Simulation summary

Crystal; Space group; Functional; Average volume per atom [Å3/atom]; experiment
Li2N3Br; P4/mbm; DFT-PBEsol; 14.3; -
B4Cr3; Immm; hybrid DFT (HSE06); 7.7; volume 8.20 Å³/atom (diffraction)
O4VY; I4_1/amd; hybrid DFT (HSE06); 13.2; volume 13.28 Å³/atom (diffraction)
ZnZr; Pm-3m; r2SCAN+SOC; 18.3; volume 18.56 Å³/atom (diffraction)